{"compound": "W₂MoGe₂Si₄", "space_group": "C2/m, monoclinic", "method": "GGA-PBEsol", "theoretical bandgap [eV]": 0.00}
{"compound": "Cd₂Zn₂S₃Te", "space_group": "P3m1, trigonal", "method": "HSEsol", "theoretical bandgap [eV]": 0.37}
{"compound": "InGaAl₂Sb₄", "space_group": "Pmm2, orthorhombic", "method": "GW (G₀W₀@PBE)", "theoretical bandgap [eV]": 0.94}
{"compound": "InTe", "space_group": "C2/m", "observed": "InTe (I4/mcm): band gap 0.22 eV (polycrystal, optical absorption)", "method": "HSE06@PBE", "remark": "doubtful: the step to a band edge, which was taken from another method's bands, may not hold here", "theoretical bandgap [eV]": 0.48}